DFT results

Crystal  Space group  Case  Functional  Remark  Calculated band gap [eV]  measured
rhombohedral BaSb₂Al₂O₇  R32  -  DFT (LDA)  -  3.4  -
tetragonal AlCoY₂  P4/mmm  (110)-oriented surface, t_film = 7.2 Å  DFT-r2SCAN  -  0.0  -
CrAu8Ag2  P-1  -  rMS-RPBEl  not the ground state  0.0  -
monoclinic ordered Mg₀.₅Hg₀.₅S  Cm  (010)-oriented surface, t_film = 7.6 Å  HISS  -  3.0  -
monoclinic ordered CoSn₀.₅Ge₀.₅  P2₁/c  (001)-oriented surface, t_film = 10.7 Å  HISS  -  0.0  -
zircon-type LuVO4  I41/amd  -  WC  -  2.8  band gap 3.76 eV (optical absorption)
hexagonal Ni₃Ti₃GeSi₂  P6̄2m  -  DFT-HSE06  -  0.0  -
orthorhombic ordered Hf₂Ir₂CoNiAl₀.₅Ga₁.₅  Fmm2  -  DFT-PBEsol  -  0.0  -